Calculated properties

Q: What does DFT (PBEsol) give for CaGeN2 (I-42d)?
A: The enthalpy of formation is -0.79 eV per atom.

Task: estimate the HSE03 result for Hg_In in In2GeSiO7 (#8) (1 in 8).
Answer: calculated widest DOS gap near the Fermi level EF 2.490 eV, calculated occupied-unoccupied gap 0.743 eV, total spin magnetic moment of the cell 1 μ_B and maximum local spin moment 0.190 μ_B

Q: What does MS2 give for In2SeS(100) (#31) (8.1 Å film)?
A: The valence band maximum below the vacuum level is 5.55 eV.

Q: What does PBE+D3(BJ) give for the hafnium zirconium sulfide HfZrS4 (#10)?
A: The cell volume per atom is 21.7 Å3/atom.

Q: What does DFT (LDA) give for neutral V_Nb in layered LiNbO2 (32-atom cell) (remark: doubtful)?
A: The total spin magnetic moment of the cell is 0.117 μ_B and the maximum local spin moment is 0.014 μ_B.

Q: What does DFT (r2SCAN) give for the (100) facet of ruthenium nickel tin silicide RuNiSnSi (#31) (5.5 Å film)?
A: The calculated bandgap is 0.00 eV.

Task: estimate the DFT (PBE) result for Se_P in filled skutterudite LaFe4P12 (1 in 24).
Answer: substitutional energy 0.15 eV

Task: estimate the DFT (LDA) result for IrCoGeSi (#4) (remark: doubtful).
Answer: near-Fermi-level density of states (DOS, window half-width ≈ 0.2 eV) 0.274 states/eV per atom

Task: estimate the PBE0@PBE result for InAl2GaAs3Sb (#8).
Answer: calculated direct gap Eg,dir 1.856 eV

Q: What does DFT (PBEsol) give for neutral V_Cu in Co-Cu-Al compound CoCu2Al (#166) (36-atom cell)?
A: The near-Fermi-level density of states (DOS, window half-width ≈ 0.4 eV) is 0.698 states/eV per atom, the electron spin polarization in an energy window around EF is -46.94 %, the total spin magnetic moment of the cell is 14.57 μ_B and the maximum local spin moment is 1.703 μ_B.

Task: estimate the AM05 result for Bi_Te (next to 2 Ga) in AlGaS2Te (#44) (1 in 6) (remark: doubtful).
Answer: calculated widest DOS gap near the Fermi level EF 0.849 eV

Q: What does PBE+D3(BJ) give for beta-Si3N4 (P63/m)?
A: The calculated direct gap Eg,dir is 4.475 eV.
Measurements on Si3N4 (Fd-3m) find a band gap of 5.05 eV.

Q: What does HSE06@PBE give for the (10-10) surface of w-BN (P63mc) (6.6 Å film)?
A: The electron affinity χ is 1.08 eV.
When BN (cubic, F-43m) is measured, the electron affinity is -0.3 eV.

Q: What does rVV10 give for a two-dimensional structure of TiSTe (#156) (4 layers)?
A: The mean nearest-neighbour distance is 2.559 angstrom, the thickness excluding van der Waals radii is 22.10 angstrom and the average spacing between neighboring layers is 6.325 angstrom.

Q: What does DFT (PBEsol) give for Sn2GeW3O15 (#8)?
A: The enthalpy of formation is -1.85 eV per atom.

Task: estimate the SevenNet-0 (machine-learned potential) result for rhombohedral perovskite CsGeBr3(11-20) (4.0 Å film).
Answer: surface energy 0.06 J/m^2

Task: estimate the DFT (PBEsol) result for the (10-10) facet of palladium silicide Pd2Si (#189) (16.8 Å film).
Answer: surface energy 1.71 J/m^2

Task: estimate the DFT (PBE) result for the (0001) facet of Rh-Ru compound RhRu2 (#164) (13.2 Å film).
Answer: near-Fermi-level density of states (DOS, window half-width ≈ 0.2 eV) 1.400 states/eV per atom

Q: What does DFT (PBE) give for neutral V_Cu in Pd-Ag-Cu compound PdAgCu2 (#123) (32-atom cell)?
A: The near-Fermi-level density of states (DOS, window half-width ≈ 0.4 eV) is 0.313 states/eV per atom.

Task: estimate the PBE+D3(BJ) result for AgNO2 (#44).
Answer: cell volume per atom 14.0 Å3/atom
Measurements on it find a volume of 14.10 Å³/atom (diffraction).

Q: What does DFT (PBEsol) give for a two-dimensional structure of indium iodide InI (#63) (3 layers)?
A: The electron affinity χ is 3.33 eV.

Task: estimate the PBE0 result for LiNbO3-type MgSiO3.
Answer: calculated widest DOS gap near the Fermi level EF 8.282 eV and calculated occupied-unoccupied gap 8.282 eV
When MgSiO3 (enstatite, Pbca) is measured, the band gap is 8.8 eV (300 K, normal-incidence specular reflectance).

Q: What does PBE0 give for GaAl5AsP5 (#25) (remark: doubtful: it includes the strain energy of another functional's geometry)?
A: The ΔH_mix relative to GaAl5As6 (Pmm2) and GaAl5P6 (Pmm2) is 4.591 meV/atom.

Task: estimate the DFT (PBEsol) result for the (100) facet of titanium nickel silicide TiNiSi2 (#31) (9.5 Å film).
Answer: mean nearest-neighbour distance 2.382 angstrom, distance between the top and bottom atomic planes of the slab 7.850 angstrom and separation of the closest pair of atoms 2.289 angstrom

Q: What does DFT (PBEsol) give for GaB3Sb2P2 (#35)?
A: The average nearest-neighbor distance around Sb (CN = 4) is 2.324 angstrom.

Q: What does DFT (r2SCAN) give for Bi2Se2IBr (#31)?
A: The effective mass of electrons is 0.35 m0.

Task: estimate the DFT (PBEsol) result for Ca_Y in L12 YAl3 (12.5% Ca).
Answer: near-Fermi-level density of states (DOS, window half-width ≈ 0.4 eV) 0.315 states/eV per atom

Task: estimate the MACE-MPA-0 (machine-learned potential) result for HfSnGeSiO8 (#47).
Answer: enthalpy of formation -2.35 eV per atom

Q: What does DFT (LDA) give for the (100) facet of Mn-Fe-Sn compound Mn2FeSn (#40) (4.2 Å film) (remark: doubtful: it includes the strain energy of another functional's geometry)?
A: The surface energy is 2.15 J/m^2.

Task: estimate the WC result for the (100) surface of Al2PAs (Pmn21) (7.9 Å film) (remark: doubtful: it includes the strain energy of another functional's geometry).
Answer: surface energy 0.88 J/m^2

Q: What does SevenNet-l3i5 (machine-learned potential) give for the yttrium tantalum oxide YTaO4 (#119) (remark: without LO-TO splitting)?
A: The ω_max(Γ) is 684 1/cm.
When YTaO4 (M fergusonite (monoclinic)) is measured, the highest zone-centre phonon is 825 cm⁻¹ (Raman-active modes only, Raman spectroscopy).

Task: estimate the hybrid DFT (HSE06) result for Rh_Pd in sodium palladium carbide Na2PdC2 (#164) (1 in 6).
Answer: calculated occupied-unoccupied gap 0.831 eV, total spin magnetic moment of the cell 1 μ_B and maximum local spin moment 0.789 μ_B